Calculated properties

Calculations on Cd₄SiSe₆ [Cc] with r²SCAN+rVV10 yield a volume of 26.0 A^3/atom. In the lab, it shows a volume of 25.83 Å³/atom (diffraction). Calculations on Sr₁₅CaCu₈Ir₈O₄₈ [I4̄] with r²SCAN+U yield a volume of 12.2 A^3/atom. With r2SCAN meta-GGA, we obtain for NdMn4Si2 [Cmmm] a volume of 17.2 A^3/atom. With r²SCAN+rVV10, we obtain for Bi12TiO20 [I23] a volume of 15.8 A^3/atom. In experiments on it, the volume is 16.09 Å³/atom (293 K, diffraction). Calculations on ZrNbNi₆ [P6̄m2] with r2SCAN meta-GGA yield a volume of 12.4 A^3/atom. With r2SCAN meta-GGA, we obtain for Mn₅Fe [P3̄m1] a volume of 13.6 A^3/atom. Calculations on BaHf₄Se₈ [R3̄m] with r²SCAN+rVV10 yield a volume of 29.1 A^3/atom. With r2SCAN meta-GGA, we obtain for Zr₅Al₆ [Cmmm] a volume of 19.2 A^3/atom. With r²SCAN+rVV10, we obtain for VCl₃·6H₂O [P2₁/c] a volume of 10.4 A^3/atom. With r²SCAN+rVV10, we obtain for Mg₂RhZn₃ [R3̄m] a volume of 15.5 A^3/atom. With r2SCAN meta-GGA, we obtain for Sr₃MnTi₂O₉ [P4/mmm] a volume of 11.6 A^3/atom. Calculations on CaNi2As2 [I4/mmm] with r²SCAN+rVV10 yield a volume of 16.1 A^3/atom. Calculations on Rb2IrF6 [P-3m1] with r2SCAN meta-GGA yield a volume of 16.2 A^3/atom. Experiment gives it a volume of 16.45 Å³/atom (296 K, diffraction). With r²SCAN+rVV10, we obtain for GeTeCl₂ [Pnna] a volume of 31.6 A^3/atom. With r2SCAN meta-GGA, we obtain for HfBi₂ [Pnnm] a volume of 26.9 A^3/atom. With r²SCAN+rVV10, we obtain for Bi₈Se₃ [R3̄m] a volume of 32.5 A^3/atom. Calculations on Ru₄BeSi₃ [I4/mmm] with r2SCAN meta-GGA yield a volume of 11.9 A^3/atom. Calculations on SmErO₃ [Pnma] with r²SCAN+rVV10 yield a volume of 14.1 A^3/atom. With DFT (PBEsol), we obtain for Zr₃AsTe₃ [P6₃/m] a volume of 27.8 A^3/atom. Calculations on Cs₂MgBr₄ [I4/mmm] with r2SCAN meta-GGA yield a volume of 37.1 A^3/atom. Calculations on zinc gallate [Imma] with HSE06 hybrid DFT yield a volume of 10.3 A^3/atom. Calculations on Ho₂Co₂SnC [Immm] with r2SCAN meta-GGA yield a volume of 17.8 A^3/atom. Calculations on CsDyZnO3 [Cmcm] with HSE06 hybrid DFT yield a volume of 18.3 A^3/atom. With r2SCAN meta-GGA, we obtain for lanthanum trialuminide [Pm3̄m] a volume of 21.9 A^3/atom.